Simulation summary

[PBEsol+DMFT] FePb2 (space group P42/mnm, #136) (remark: not the ground state): theoretical Eg = 0.00 eV
[hybrid DFT (HSE06)] Mo2RhS2Se4 (space group P3m1, #156): theoretical Eg = 0.00 eV
[HISS] GaAl6N3P4 (space group R3m, #160): theoretical Eg = 0.65 eV
[hybrid DFT (HSE06)] MgCu2SiSe4 (space group I-42m, #121): theoretical Eg = 2.01 eV
[hybrid DFT (HSE06)] Al6P5As (space group Pmm2, #25): theoretical Eg = 2.04 eV
[DD-RSH-CAM] wurtzite beryllium telluride: theoretical Eg = 3.10 eV [measured: BeTe (F-43m): band gap 2.8 eV]
[hybrid DFT (HSE06)] CaCo2SiPb (space group I4mm, #107): theoretical Eg = 0.00 eV
[HSEsol] CaMgAl (space group P-62m): theoretical Eg = 0.00 eV
[r2SCAN+D3(BJ)-ATM] Ba3Zr2SnO9 (space group P-3m1): theoretical Eg = 4.44 eV
[DFT (r2SCAN)] Pt3Ni2Au (space group P4/mmm, #123), pressure: 7.5 GPa: theoretical Eg = 0.00 eV
[HSE12+SOC] Nb3WC2N2 (space group Pmm2, #25): theoretical Eg = 0.00 eV
[mTASK] RuFeP4 (space group P2/m): theoretical Eg = 0.64 eV
[DFT (r2SCAN)] AlB2As3 (space group I-4m2, #119), pressure: 5 GPa: theoretical Eg = 0.81 eV
[AM05] TaRuPt4 (space group F-43m, #216): theoretical Eg = 0.00 eV
[DFT (r2SCAN)] RbLiMgO2 (space group C2/m, #12): theoretical Eg = 4.10 eV
[B3PW91] stannite Ag2CdSnSe4: theoretical Eg = 0.97 eV
[r2SCAN+D3(BJ)] ScYO3 (space group P21/m, #11): theoretical Eg = 3.66 eV [measured: ScYO3 (amorphous): band gap 6.0 eV (film)]
[PBE0] Cd2Be3S2Te3 (space group R3m, #160): theoretical Eg = 1.64 eV
[hybrid DFT (HSE06)] α-PbO2-type germania, (001) biaxial strain, ε = +0.75%: theoretical Eg = 3.91 eV [measured: unstrained GeO2 (rutile, P42/mnm): optical gap 5.35 eV (direct-allowed transition)]
[DFT-LDA] silicon phosphide (space group I4mm, #107): theoretical Eg = 0.00 eV [measured: SiP (Cmc21): band gap 1.71 eV]
[DFT-LDA] Ti6Si2P (space group P-62m, #189): theoretical Eg = 0.00 eV
[DFT (PBEsol)] gallium (space group Cmcm, #63), pressure: 9 GPa: theoretical Eg = 0.00 eV [measured: Ga (Cmce) at ambient pressure: band gap 0 eV (a metal, no gap)]
[hybrid DFT (HSE06)] LaCN2I (space group P21/m, #11): theoretical Eg = 3.17 eV
[hybrid DFT (HSE06)] Zr4AgGa (space group I422): theoretical Eg = 0.00 eV
[MS2] ordered In0.375Ga0.625Sb (space group I-4m2, #119): theoretical Eg = 0.00 eV
[HSEsol] Sc2S2O6ClF (space group Pm, #6): theoretical Eg = 5.26 eV
[DFT (PBEsol)] V3GaO8 (space group Cm), -1.2% uniaxial strain along [010]: theoretical Eg = 0.00 eV
[MS-B86bl] YAgSeS (space group P3m1, #156): theoretical Eg = 1.95 eV
[hybrid DFT (HSE06)] Li2Ge (space group Cmcm, #63): theoretical Eg = 0.00 eV
[HSE06+D3(BJ)] Zr2PbGeS6Se2 (space group Cm, #8), pressure: 6 GPa: theoretical Eg = 0.90 eV
[hybrid DFT (HSE06)] ordered Hg0.4Zn0.6Se0.2Te0.8 (space group R3m, #160), lattice parameters set to Cd2Zn3SeTe4 values: theoretical Eg = 0.46 eV
[WC] ZrCuGe (space group P63/mmc, #194): theoretical Eg = 0.00 eV